Computed values

r2SCAN gives La₂(CN₂)NCl (Cmmm) a bulk modulus of 78 GPa.

r2SCAN gives La₃GdO (Pm3̄m) a shear modulus of 27 GPa and a Young's modulus of 68 GPa.

r2SCAN predicts that Bi₃O₅ (C2/m) has a plasma frequency along a of 1.33 eV, a plasma frequency along b of 1.09 eV and a plasma frequency along c of 3.81 eV.

HSE06 gives Li₄BaP₂ (R3̄m) a calculated band gap of 1.4 eV.

r2SCAN gives pyrochlore La₂Hf₂O₇ (Fd3̄m) a lattice thermal conductivity along a at 300 K by the Boltzmann equation in r2SCAN of 2.92 W/(m K), a lattice thermal conductivity along b at 300 K by the Boltzmann equation in r2SCAN of 2.92 W/(m K), a lattice thermal conductivity along c at 300 K by the Boltzmann equation in r2SCAN of 2.92 W/(m K), a free path beyond which half of the heat is carried at 300 K by the Boltzmann equation in r2SCAN of 26.0 nm, a mean lattice thermal conductivity with one isotope of each element at 300 K by the Boltzmann equation in r2SCAN of 2.92 W/(m K) and a share of the heat-carrying phonons' scattering that is by four-phonon collisions at 300 K by the Boltzmann equation in r2SCAN of 14.9 %.

r2SCAN predicts that the (130) surface of HfIrZn (Cmcm) has a work function of 4.0 eV.

r2SCAN predicts that Sc₁₁Ga₁₀ (I4/mmm) has a net magnetic moment of 0.0 μB per atom.

r2SCAN gives VMo₂Re (Immm) a formation energy of -0.2 eV per atom.

r2SCAN predicts that Pt2Al (Pmma) has a bulk modulus of 228 GPa.

G₀W₀@r²SCAN gives Mg3NF3 (Pm-3m) a calculated least direct gap by G0W0 with spin-orbit coupling of 7.05 eV and a calculated excess of the least direct gap over the band gap by G0W0 with spin-orbit coupling of 0.00 eV.

r2SCAN gives α-W a volume of 16 Å³ per atom. Experimentally, it has a volume of 15.85 Å³/atom (298 K, diffraction).

r2SCAN predicts that a (011̄3)-oriented surface of Sc₃AgGa₂ (P3̄m1) has a surface energy of 1.4 J/m².